Simulation summary

[DFT (r2SCAN)] orthorhombic Pd5 Si3 in Cmmm: calculated bandgap energy = 0.00 eV
[r2SCAN+SOC] tetragonal Be1 Co2 Si1 in P4/mmm: density of states N(E) averaged over approximately EF ± 0.2 eV = 0.388 states/eV per atom
[DFT (PBEsol)] CoNi4Fe3 in I4/mmm, on the lattice of CoPt4Fe3 (remark: doubtful): magnetic moment = 1.64 Bohr magnetons per atom
[TASK] orthorhombic In2 Pu1 in Cmmm, +0.75% isotropic strain within the (100) plane (remark: not the ground state): density of states N(E) averaged over approximately EF ± 0.4 eV = 1.425 states/eV per atom, maximum local spin moment = 5.618 μB
[DFT (LDA)] orthorhombic Pd1 Si2 Zr2 in Immm, at p = 1.5 GPa: density of states N(E) averaged over approximately EF ± 0.2 eV = 0.641 states/eV per atom
[DFT (r2SCAN)] tetragonal Ni1 O6 Ta2 in P-421m: V/N = 11.4 A^3/atom [experiment: Ni1 O6 Ta2 (P42/mnm): volume 11.33 Å³/atom (diffraction)]
[MACE-MPA-0 (machine-learned potential)] trigonal Cl6 Cu1 Ni1 Rb2 in P-3m1: enthalpy of formation = -1.25 eV atom⁻¹
[DFT (PBEsol)] MgGaScSe2STe in P1: V/N = 27.3 A^3/atom
[BEEF-vdW] hexagonal Ga3 Pd1 Sr2 in P63/mmc: V/N = 22.8 A^3/atom
[HSE06+D3] monoclinic C14H12F4Br2N2 in P21/c: calculated bandgap energy = 4.63 eV
[MACE-MPA-0 (machine-learned potential)] tetragonal Co1 Pt1 Ti4 in P4/mmm (remark: without LO-TO splitting): ω_max(Γ) = 321 1/cm
[DFT (PBEsol)] CaTiPb2O6 in P4mm: me* = 0.39 m0